First-principles data

Compound  Space group  lab value  Method  Result
(H3O)Sr(HSO4)(SO4)  P-1  -  r2SCAN+rVV10  average volume per atom 11 Å3/atom
FeNaS2  I-42d, No. 122  -  a study of an altermagnet's splitting in HSE06 (with PBEsol's k-mesh correction)  average altermagnetic spin splitting (HSE06) 0.039 eV
Zn5Pd4Rh  P4/mmm, No. 123  -  r2SCAN  average volume per atom 14 Å3/atom
magnesium chromate  I-4, No. 82  MgCrO4 (Cmcm): volume 11.78 Å³/atom (diffraction)  r2SCAN+U  average volume per atom 23 Å3/atom